## CdCu2SSe3Sn (space group Cm)
HSE06 results
CBM effective mass: 0.10 m₀

## InGa3N4 (space group Pm)
HSE06 results
calculated direct band gap: 2.188 eV
experiment: In0.25Ga0.75N (alloy, wurtzite, P63mc): band gap = 2.71 eV (film, spectroscopic ellipsometry)

## Zr2AgAl (space group Cmmm)
SG4 results
DOS near EF (about ±0.4 eV): 0.746 states/eV per atom

## Cl5LiSn2 (space group P1)
GW (G0W0@r2SCAN) results
calculated band-gap energy: 3.99 eV

## BaGaMgSn2 (space group I-4m2)
HSE06 results
lowest q = 0 optical phonon frequency ν_opt (minus sign if imaginary): 36.98 cm-1

## ordered In0.5Al0.5Bi (space group P-4m2)
PBEsol results
lowest q = 0 optical phonon frequency ν_opt (minus sign if imaginary): 25.36 cm-1

## MgSnAs2 (space group Pna21)
r2SCAN results
remark: without LO-TO splitting
highest-frequency Γ mode without LO–TO splitting: 288 cm-1

## N6Sr (space group Fddd), at 7.5 GPa
HSE06 results
calculated band-gap energy: 5.00 eV